Task: estimate the r2SCAN0 result for zero-dimensional perovskite Cs4PbBr6 in R-3c (on the r2SCAN+rVV10 structure).
Answer: theoretical least direct gap 5.68 eV
In the lab, Cs4PbBr6 (R-3c) shows an optical gap of 3.6 eV (powder, 295 K, diffuse reflectance).

Task: estimate the LAK result for tetragonal Ru2Ge3.
Answer: volume 16 Å³/atom
Measurements on Ru2Ge3 (P-4c2) find a volume of 14.76 Å³/atom (diffraction).